DFT results

| Compound | Symmetry | System | observed | Theory | Calculated band gap [eV] |
|---|---|---|---|---|---|
| PbHg3TeSe3 | Cm | same cell size and shape as CdHg3TeSe3 | - | PBEsol | 0.67 |
| C2F6S | P21/m | - | - | HSE06+D3(BJ) | 6.79 |
| ScCu2Si2 | Fmmm | - | - | HSE06 | 0.00 |
| SrAuSn | P63/mmc | same cell size and shape as BaAuSn | - | HSE06 | 0.00 |
| PbSi3Ge4 | P3m1 | - | - | HSE06 | 0.00 |
| Mg2PtAuSb2 | P-4m2 | - | - | TPSS | 0.00 |
| PtRh2Cd | Cmmm | same cell size and shape as PtRh2Zn | - | HSE03 | 0.00 |
| KNaZn2As2 | P-3m1 | - | - | DD-PBE0 | 0.80 |
| BeCd4Se5 | R3m | - | - | HSE06 | 1.72 |
| Mg3V2O8 | Cmce | -1% biaxial strain in the (001) plane | unstrained Mg3V2O8 (Cmce): optical gap 3.85 eV (fundamental absorption boundary, optical absorption) | PBEsol | 3.39 |
| Ga3BP4 | R3m | - | - | evGW0@r2SCAN | 1.69 |
| CaLa2Mg | P4mm | same cell size and shape as CaLa2Zn | - | HISS | 0.00 |
| TaFeCoSi | F-43m | - | - | HSE06 | 0.00 |
| CdZnSeTe | I212121 | P = 8 GPa | - | HSE06 | 1.88 |
| WMo3 | Immm | same cell size and shape as TiMo3 | - | HSE03 | 0.00 |
| Zn2RuGa3 | R-3m | - | - | PBEsol | 0.00 |
| Sc4In2C | I4/mmm | - | - | HSE06 | 0.00 |
| Na3In3Se2S4 | C2/m | - | - | PBEsol | 1.58 |
| AlNbO4 | Cmmm | - | - | DD-r2SCANH | 3.65 |
| delafossite AgAlO2 | R-3m | -0.75% biaxial strain in the (10-10) plane | unstrained AgAlO2 (R-3m): optical gap 3.6 eV (powder, diffuse reflectance) | AM05 | 1.56 |
| ZrO2 | P42/nmc | - | band gap 5.8 eV (tetragonal) | HSE12 | 6.22 |
| ScBiO4 | Cmmm | - | - | B3LYP | 1.99 |
| Au2In3Sn | P-4m2 | - | - | PBEsol | 0.00 |
| Cd3In2GaBi3S3 | Cm | - | - | HSE06 | 0.00 |
| WMoSe4 | Cm | P = 4 GPa | Mo0.5W0.5Se2 (monolayer, P63/mmc): optical gap 1.57 eV (monolayer, 300 K, photoluminescence) | HISS | 1.25 |
| GaAl3PAs3 | Cm | - | - | HSE12s | 2.06 |
| RbMg4Sb3 | P4/mmm | - | - | HSE03 | 1.19 |
| RbBaSb | P63/mmc | - | - | r2SCAN | 0.26 |
| GaAlNP | R3m | - | - | PBEsol | 0.00 |
| CaB2SiO6 | R-3 | (11-20)-plane biaxial strain: -1% | - | HSE06 | 7.87 |
| BTeF | P3m1 | - | - | HSE06+D3(BJ) | 2.67 |
| CaCo2Si2N | I4/mmm | - | - | HSE06 | 0.00 |